Computed values

Within DFT (PBE), CaTiN2 (space group #14) is found to have a ΔHf of -1.30 eV atom⁻¹.
cubic perovskite CsHgF3 was studied in r2SCAN meta-GGA, where its density equals 6.72 g/cm^3, its signed distance to the hull of all other phases (positive above) equals -15 meV/atom and its atomisation energy per atom equals 2.96 eV atom⁻¹.
TlFeTe2 (space group #12) was studied in r2SCAN+rVV10, where its calculated min. direct gap equals 0.73 eV.
CsRbNi2F6 (space group #225) was studied in r2SCAN+U, where its maximum atomic magnetic moment μ_max equals 1.76 μ_B, its magnetic polarization J equals 0.00 T and its energy advantage of parallel spin alignment over the best alternative arrangement equals -56 meV per magnetic atom.
Within DFT (PBE), TiVS2 (space group #164) is found to have a bulk modulus B0 of 118 GPa.
Within r2SCAN meta-GGA, CoAsTe (space group #61) is found to have a calculated min. direct gap of 0.30 eV.
Mn2CrI6 (space group #14) was studied in r2SCAN+U+rVV10, where its volume equals 33.6 Å³/atom.
Within DFT (PBE), Co6NiRh (space group P-6m2) is found to have a total magnetic moment per atom of 1.43 μ_B/atom.
GdCo2RuB2 (space group #65) was studied in r2SCAN meta-GGA, where its total magnetic moment per atom equals 0.93 μ_B/atom.
Within r2SCAN meta-GGA, Pd2InGa (space group #123) is found to have a volume of 16.0 Å³/atom.
RbMo3As3 (space group #176) was studied in r2SCAN meta-GGA (remark: the magnetic order is undecided), where its maximum atomic magnetic moment μ_max equals 0.09 μ_B, its magnetic polarization J equals 0.03 T, its modulus of the electron spin polarization P(EF) equals 4 % and its energy advantage of parallel spin alignment over the best alternative arrangement equals 1 meV per magnetic atom.
layered alpha-LiAlO2 was studied in G0W0@r2SCAN, where its calculated difference between the direct and fundamental G0W0 band gaps without excitonic effects equals 0.11 eV.
Within HSE06 hybrid DFT, defect chalcopyrite ZnGa2S4 (space group I-4) is found to have a calculated min. direct gap of 3.61 eV.
Within r2SCAN meta-GGA, BaPbSiO3(SeO3) (space group P1) is found to have a volume of 16.4 Å³/atom.
Within DFT (PBE), KIrO3 (space group #63) is found to have a total magnetic moment per atom of 0.00 μ_B/atom.
MnAsO4·H2O (space group C2/c) was studied in r2SCAN+U, where its G-modulus equals 34 GPa and its Young's modulus equals 87 GPa.
Within r2SCAN meta-GGA, GaAlP2 (space group #115) is found to have a volume of 20.4 Å³/atom.
LiBaBr3 (space group #221) was studied in r2SCAN+rVV10, where its density equals 4.72 g/cm^3 and its atomisation energy per atom equals 3.80 eV atom⁻¹.
RbBiTi2O6 (space group #160) (compare: mixture) was studied in RPBE against the same mixture, where its RPBE energy relative to the mixture of competing phases equals 98 meV/atom.
BeCO3·H2O (space group #9) was studied in HSE06 hybrid DFT, where its ΔHf equals -1.64 eV atom⁻¹.
Within r2SCAN meta-GGA, NaSc(CO3)2 (space group #148) (ISPIN = 1) is found to have a volume of 11.0 Å³/atom.
SrCdOsO5 (space group C2/c) was studied in r2SCAN meta-GGA, where its total magnetic moment per atom equals 0.00 μ_B/atom.
Within r2SCAN meta-GGA, Li8SnB (space group #166) is found to have a ΔHf of 0.00 eV atom⁻¹.
Within r2SCAN meta-GGA, CrZr2NbN4 (space group #123) is found to have a total magnetic moment per atom of 0.40 μ_B/atom.
Within r2SCAN meta-GGA, LaMg2RuO6 (space group #4) is found to have a density of 5.60 g/cm^3 and an atomisation energy per atom of 5.57 eV atom⁻¹.
Within HSE06 hybrid DFT, K2Be(SO4)2 (space group #81) is found to have a total magnetic moment per atom of 0.00 μ_B/atom.
Within HSE06 hybrid DFT, CsSrBi (space group #194) is found to have a calculated band gap of 0.76 eV.
Ca (space group P4132) was studied in r2SCAN meta-GGA, where its volume equals 44.2 Å³/atom. Experimentally, Ca (Fm-3m) has a volume of 43.34 Å³/atom (diffraction).
Within r2SCAN+rVV10, RbAuO2 (space group #63) is found to have a G-modulus of 15 GPa and a Young's modulus of 39 GPa.
Within HSE06 hybrid DFT, B8Se12S3I6 (space group #188) is found to have a calculated min. direct gap of 1.90 eV.
Na5Ag2Cl7 (space group #139) was studied in an optimally tuned hybrid (PBE-based), where its optimally tuned αSR equals 39.3 % and its position variance ⟨r²⟩ − ⟨r⟩² of the tuning Wannier function equals 0.75 Å².
Ca4Eu2Mg3 (space group #140) was studied in DFT (PBE), where its volume equals 36.7 Å³/atom.